Calculated properties

| Compound | Space group | System | Method | Remark | Result | measured |
|---|---|---|---|---|---|---|
| Ga2AlPAs2 | I-4m2 | (100) surface, 4.0 Å thick layer | DFT (PBEsol) | - | average nearest-neighbor distance 2.350 Å; separation of the film's two opposite outermost atomic planes 3.197 Å; shortest interatomic distance 2.282 Å | - |
| RuTeSe | Pmn21 | (010) surface, 12.3 Å film | DFT (PBEsol) | - | surface energy 1.2 J m⁻² | - |
| ordered TaAs0.5P0.5 | Imm2 | Zr_Ta (next to 2 As and 4 P), substituted fraction x = 1/18 | r2SCAN meta-GGA | - | density of states N(E) averaged over approximately E_F ± 0.4 eV 0.194 states/eV per atom | - |
| Janus PtSSe | P3m1 | sheet, 4 layers | DFT (PBE) | doubtful | workfunction 5.6 eV | - |
| In5P4As | R3m | - | PET-OMat-S (machine-learned potential) | - | bulk modulus 56 GPa | - |
| Sn2BiNbO6 (tin bismuth niobium oxide) | R3 | 2D form, 2-layer stack | rev-vdW-DF2 | - | cleaving energy 0.2 J m⁻² | - |
| InSc2BN4 | Cm | (010) surface, 8.6 Å thick layer | HSEsol | doubtful: the cells may differ in a second way, such as a distortion that only some of them made, so their differences needn't come from the stated change | calculated lowest direct band-gap energy E_dir 2.497 eV | - |
| D022 vanadium trialuminide | I4/mmm | (100) surface, 7.5 Å thick layer | r2SCAN meta-GGA | doubtful: it includes the strain energy of another functional's geometry | surface energy 2.0 J m⁻² | - |
| HfN | P63mc | (11-20) surface, 8.6 Å film | rev-vdW-DF2 | - | density of states N(E) averaged over approximately E_F ± 0.2 eV 0.328 states/eV per atom | - |
| rhombohedral molybdenum disulfide | - | 2D form, 4-layer stack | DFT-LDA | - | calculated lowest direct band-gap energy E_dir 1.529 eV | - |
| TiMoN2 (titanium molybdenum nitride) | P-3m1 | (10-10) surface, 9.8 Å thick layer | DFT (PBEsol) | - | workfunction 4.3 eV | - |
| CeAgZnAs2 | P3m1 | - | DFT (PBE) | - | cell length a 4.324 Å; lattice constant c 6.917 Å | - |
| Sb3GaSeS3Te2 | Cm | 2D form, 1-layer | HSE06@PBE | doubtful | electron affinity (EA) 4.9 eV | - |
| Li4BaN2 (lithium barium nitride) | I41/amd | - | PBE+D4 | - | conduction-band effective mass 0.30 m₀ | - |
| MoReS4 (molybdenum rhenium sulfide) | C2/m | - | r2SCAN meta-GGA | - | calculated E_gap 0.0 eV | - |
| ordered CdS0.75Se0.25 | P3m1 | (11-20) surface, 4.2 Å thick layer | PET-OMAD-S (machine-learned potential) | - | surface energy 0.3 J m⁻² | - |
| cubic BAs | F-43m | (110) surface, 10.2 Å film | DFT (PBE) | - | electron affinity (EA) 4.7 eV | - |
| SbTaO4 | Pc | - | DFT (PBEsol) | - | ε(0) 34 | - |
| ScFeCl6 (scandium iron chloride) | R3 | 2D form, 1-layer | LAK | - | ionization potential (IP) 8.3 eV | - |
| Hf3SSe5 | Cm | 2D form, 1-layer | DFT (PBE) | - | ionization potential (IP) 5.9 eV | - |
| ordered WS1.5Se0.5 | Cm | 2D form, 1-layer | PBE+D3(BJ) | - | calculated lowest direct band-gap energy E_dir 1.820 eV | - |
| SnPtS4 | P2/m | sheet, 3 layers | DFT (PBEsol) | - | ionization potential (IP) 6.0 eV | - |
| silicon-II | - | V_Si×, 32-atom supercell, referenced to the pure elements | SCC-DFTB (tight binding) | - | defect formation energy 1.3 eV | Si (Fd-3m): vacancy formation energy 3.6 eV (EPR) |
| KTiZrSnO6 | Cm | - | MACE-MPA-0 (machine-learned potential) | - | enthalpy of formation -2.5 eV per atom | - |
| ordered ZnSn0.25Ge0.25Si0.5O3 | R3 | - | MACE-MPA-0 (machine-learned potential) | - | bulk modulus 155 GPa | - |
| indium oxide (In2O3) | Pbcn | - | SevenNet-0 (machine-learned potential) | - | enthalpy of formation -1.6 eV per atom | In2O3 (Ia-3): formation enthalpy -925.8 kJ/mol (298 K, Kubaschewski thermochemical tables) |
| Cu2TlS2 (copper thallium sulfide) | I4/mmm | (101) surface, 10.7 Å thick layer | r2SCAN meta-GGA | doubtful: it includes the strain energy of another functional's geometry | surface energy 0.4 J m⁻² | - |
| YSc2InN4 (yttrium scandium indium nitride) | I4/mmm | (100) surface, 9.3 Å thick layer | HSEsol | - | calculated lowest direct band-gap energy E_dir 2.084 eV | - |
| bismuth antimonide (BiSb) | R3m | (11-20) surface, 13.3 Å thick layer | PBEsol+D3 | - | calculated lowest direct band-gap energy E_dir 0.281 eV | - |
| Hf2Si3C5 | Cm | Hf-site vanadium (site 1 of 2), substituted fraction x = 1/6 | r2SCAN meta-GGA | - | substitution energy E_sub 0.6 eV | - |
| Ni2Cu3 intermetallic | C2/m | (001) surface, 15.9 Å thick layer | DFT (PBEsol) | - | surface energy 2.6 J m⁻² | - |
| body-centered cubic tungsten | - | - | DFT (PBE) | - | density of states N(E) averaged over approximately E_F ± 0.2 eV 0.459 states/eV per atom; mean magnitude of the group velocity on the Fermi surface 8.013 10⁵ m/s | - |